## ordered Ge0.625Si0.375 [P3m1], aluminum replacing germanium (site 3 of 5), 5% Al-doped
DFT (r2SCAN) results
cell parameter a: 3.933 Å
unit-cell parameter c: 12.97 Å
average distance from the dopant site to its 4 nearest neighbors: 2.434 Å
relative change in mean atomic volume: 0.260 %

## Mg2SnZn3S3Se3 [P31m]
HSE06@PBE results
calculated lowest direct bandgap: 1.680 eV

## Ga4SeS3 [Cm], sheet, 2 layers
PBE+D3(BJ) results
conduction-band effective mass: 0.19 mₑ

## zinc-blende mercury telluride(1 1 0) surface, 9.4-Å-thick slab
HSEsol results
ionization potential (IP): 5.5 eV
measured: HgTe (F-43m): ionisation energy = 5.5 eV (photoelectric threshold)

## CdAl2(1 0 0) surface [Immm], 13.0-Å-thick slab
DFT-PBEsol results
electron work function: 4.1 eV

## Re3Se4Cl [P-1], sheet, 2 layers
HSE06@PBE results
calculated band gap: 1.7 eV
measured: bulk Re3Se4Cl (P-1): band gap = 1.58 eV (electronic gap, exfoliated multilayer flakes)

## orthorhombic CsPbBr3 [Pnma]
revPBE results
remark: doubtful: it includes the strain energy of another functional's geometry
E_f: -1.3 eV atom⁻¹

## Al2Ni [P-3m1], neutral aluminum vacancy, periodic cell with 27 atoms
DFT-PBEsol results
mean radial displacement of the defect's first coordination shell (positive outward): 0.017 Å
greatest distance moved by any host atom: 0.058 Å

## IrNiSi2(0 1 0) surface [Pmc21], 11.9-Å-thick slab
DFT-PBE results
surface energy: 2.6 J m-2

## Ga2CS [R3m], (11-20) surface, 3.5 Å film
HSE06@PBE results
calculated lowest direct bandgap: 2.673 eV

## HfZr2N3 [P-3m1]
DFT-PBEsol results
K0: 276 GPa

## ordered Na0.5Li0.5Nb2O5 [C2/m]
BLYP results
remark: doubtful: it includes the strain energy of another functional's geometry
E_mix (ref. NaNb2O5 and LiNb2O5, both Cmmm): 0.113 meV/atom

## ordered Sb2S0.5SeTe1.5, neutral selenium vacancy (3-fold site) in a sheet, periodic cell with 20 atoms
DFT-PBEsol results
calculated widest DOS gap near the Fermi level EF: 0.305 eV
calculated HOMO-LUMO gap: 0.145 eV

## ordered K1.5Na0.5TeO3 [P-3]
DFT-PBEsol results
E_f: -1.5 eV atom⁻¹

## In4Se3S [P3m1], Cl substituting for S, 1 in 4
DFT (LDA) results
remark: doubtful: it includes the strain energy of another functional's geometry
substitutional energy: 0.3 eV

## cubic GeTe [Fm-3m]
PET-OMAD-S (machine-learned potential) results
volume: 26 Å^3/atom
measured: volume = 27.27 Å³/atom (diffraction)